1. wolframite-type NbInO4, under +3.6% shear between [001] and [010]: GGA-PBE effective mass of electrons 1.13 m_0
2. trigonal AgAu3Pd in P3m1, no. 156: GGA-PBE electronic DOS in a window of about ±0.2 eV centered on the Fermi energy 0.334 states/eV per atom
3. tetragonal perovskite TiSnO3: GGA-PBEsol (remark: without LO-TO splitting) maximum zone-center phonon frequency (no LO-TO splitting) 769 cm-1; vs measured: TiSnO3 (R-3): highest zone-centre phonon 706 cm⁻¹ (powder, 300 K, Raman)
4. MoCoSi in Amm2, +1.5% uniaxial strain along [001]: GGA-PBEsol length of lattice vector a 7.350 Å, unit-cell edge length b 4.771 Å, c-axis length 8.258 Å, ρ_calc 8.394 g/cm3, avg. NN distance rNN 2.403 Å, minimum distance from Mo to its nearest neighbors 2.658 Å
5. trigonal ordered MoS0.5Se1.5 in P3m1, no. 156, +0.75% isotropic strain within the (0001) plane: LDA strain energy per atom 1.543 meV/atom, mean biaxial stress (tension positive) 1.855 GPa
6. rhombohedral ordered Sn0.5Ge0.5Se0.5Te0.5 in R3m, no. 160, +3% [0001] uniaxial strain: LDA lowest zone-centre optic mode frequency (negative when imaginary) 67.37 cm-1
7. Zn3SSe2 in P3m1, +0.5% uniaxial strain along [1-100]: Stillinger-Weber (force field) cell volume per atom 21.9 Å^3/atom
8. HgMg2S2Se in P3m1: PET-OMat-S (machine-learned potential) K0 50 GPa
9. orthorhombic tridymite (SiO2) in C222_1, no. 20: GGA-PBE (remark: doubtful) orientationally averaged effective hole mass (harmonic average) 2.471 m_0
10. monoclinic ordered CoGe1.75Si0.25 in C2, no. 5, +1.5% [100] uniaxial strain: PET-OMat-S (machine-learned potential) strain energy per atom 1.654 meV/atom, uniaxial stress σ (positive in tension) 2.446 GPa
11. MnPd2Ge in Fm-3m, on the lattice of MnCo2Ge: GGA-PBEsol lowest zone-centre optic mode frequency (negative when imaginary) 200.2 cm-1
12. marcasite FeS2 in Pnnm, no. 58, -1.5% isotropic strain within the (001) plane: GGA-PBE lowest zone-centre optic mode frequency (negative when imaginary) 205.7 cm-1, average high-frequency dielectric constant 19.39, orientationally averaged refractive index in the long-wavelength limit 4.403; vs measured: unstrained FeS2 (Pa-3): electronic permittivity 21.32 (infrared reflectivity oscillator fit), refractive index 3.07
13. cubic perovskite BaMoO3 in Pm-3m, +3% biaxial strain in the (110) plane, other dimensions held: GGA-PBEsol (remark: without LO-TO splitting) maximum zone-center phonon frequency (no LO-TO splitting) 492 cm-1
14. In2GaPAs2 in Cm, -0.5% uniaxial strain along [001]: MACE-MPA-0 (machine-learned potential) cell volume per atom 26.6 Å^3/atom
15. monoclinic CdMg5O6 in C2/m, no. 12: GGA-PBE average nearest-neighbor distance at the 6-coordinate Cd site 2.301 Å
16. trigonal SnPBr in P3m1, no. 156: r2SCAN+rVV10 orientationally averaged effective hole mass (harmonic average) 0.610 m_0